DFT results

* CdZn4O5 (C2/m), on the lattice of MgZn4O5: DD-RSH-CAM calculated band gap Eg 3.76 eV
* Gd₃MgO (R-3m): HSE06 net magnetic moment μ 0.00 μB per atom
* Sr2PdPtBi2 (Pc): r2SCAN enthalpy of formation -0.83 eV per atom
* Pt₂Sc₃Mg (P4/mmm): HSE06 DOS within ~0.2 eV of EF 0.391 states/eV per atom, shear modulus (VRH average) 50.84 GPa, aggregate Young's modulus Y (VRH) 128.4 GPa, C11 184.1 GPa, C12 78.41 GPa, C13 58.76 GPa
* SnCd₂Mg (P4/mmm): rSCAN enthalpy of formation -0.02 eV per atom
* Zn₃AuCu₂La₃Mg₃ (Imm2): PBEsol aggregate compressional wave velocity VP 3.809 km/s, transverse elastic wave velocity in the polycrystal 1.892 km/s, ΘD (elastic) 229.7 K
* ordered Sn₀.₂Ge₀.₈S₀.₂Se₀.₈ (R3m): r2SCAN (remark: doubtful: it relaxed to a cell whose proportions differ from the given one's by over 8%; without LO-TO splitting) highest optical phonon frequency at Γ 258 cm^-1
* Zn₂Ca₃Eu (P4mm): PET-OMat-S (machine-learned potential) (remark: without LO-TO splitting) highest optical phonon frequency at Γ 160 cm^-1
* SnMnCo₂ (Fm-3m): rMS-RPBEl net magnetic moment μ 1.27 μB per atom; vs measured: saturation moment per atom = 1.27 μB
* Sn₃PdCa₂ (Cm): r2SCAN lattice parameter a 10.98 Å, length of lattice vector b 4.903 Å, unit-cell edge length c 7.685 Å, mass density 5.910 g cm⁻³, mean nearest-neighbour (NN) spacing 2.868 Å, β (conventional cell) 132.5 degrees
* LaSc4 (I4/mmm): PBEsol DOS within ~0.2 eV of EF 1.873 states/eV per atom
* SiO₂ (P2₁/c), -0.8% (001) biaxial strain: PET-OMAD-S (machine-learned potential) average volume per atom 14.8 Å³ per atom; vs measured: unstrained SiO2 (P3221): volume = 12.58 Å³/atom (298 K, diffraction)
* Pt₂ReTi₃ (P4/mmm): PET-OMat-S (machine-learned potential) C44 74.75 GPa, Hill-averaged Poisson ratio 0.335, aggregate compressional wave velocity VP 4.788 km/s, transverse elastic wave velocity in the polycrystal 2.387 km/s, ΘD (elastic) 318.8 K
* ordered RbAgSe₀.₅Te₀.₅ (P-6m2): r2SCAN (remark: doubtful: the gap is so narrow that the bands may be inverted) me* 0.10 m₀
* Ca2AuP (R3m): LDA (remark: doubtful: it includes the strain energy of another functional's geometry) enthalpy of formation -0.84 eV per atom
* NiPt₂Hf (P4/mmm): r2SCAN softest optical mode frequency at q = 0 (negative if unstable) 102.2 cm^-1, ab-plane electron-phonon resistivity at 300 K 9.893 μΩ·cm, phonon-limited resistivity along the c axis at 300 K 8.638 μΩ·cm, electron-phonon coupling strength λ 0.043, mean free path of electrons at 300 K 82.29 nm
* ZrLaSbO₆ (P312): PBEsol shear modulus (VRH average) 53.16 GPa, aggregate Young's modulus Y (VRH) 140.9 GPa, C11 246.3 GPa, C12 126.7 GPa, C13 94.03 GPa
* BiZr₂NaTe₂ (R-3m), P = 4.5 GPa: r2SCAN (remark: without LO-TO splitting) highest optical phonon frequency at Γ 214 cm^-1
* SnAl₂ZnSb₄ (I-42m): PBEsol C13 37.88 GPa, C33 74.17 GPa, C44 34.29 GPa, Hill-averaged Poisson ratio 0.275, aggregate compressional wave velocity VP 4.144 km/s, transverse elastic wave velocity in the polycrystal 2.309 km/s
* ZnAgAsO₄ (I-4): MACE-MPA-0 (machine-learned potential) (remark: without LO-TO splitting) highest optical phonon frequency at Γ 782 cm^-1
* ordered AgIn₀.₅Ga₀.₅Te₂ (I-4), P = 4 GPa: TASK calculated band gap Eg 1.33 eV; vs measured: AgIn0.5Ga0.5Te2 (alloy, I-42d): band gap = 1.16 eV (film, 295 K, optical absorption edge)
* Sc2RuPt (P4/mmm), +1% biaxial strain in the (100) plane: HSE06 average volume per atom 17.1 Å³ per atom
* HfSnO₃ (R3m): LDA mean high-frequency relative permittivity 5.676, orientationally averaged refractive index in the long-wavelength limit 2.382, birefringence Δn (ne − no) -0.089
* AuK₄Cl₃ (Pm-3m): BEEF-vdW aggregate compressional wave velocity VP 3.077 km/s, transverse elastic wave velocity in the polycrystal 1.733 km/s, ΘD (elastic) 174.5 K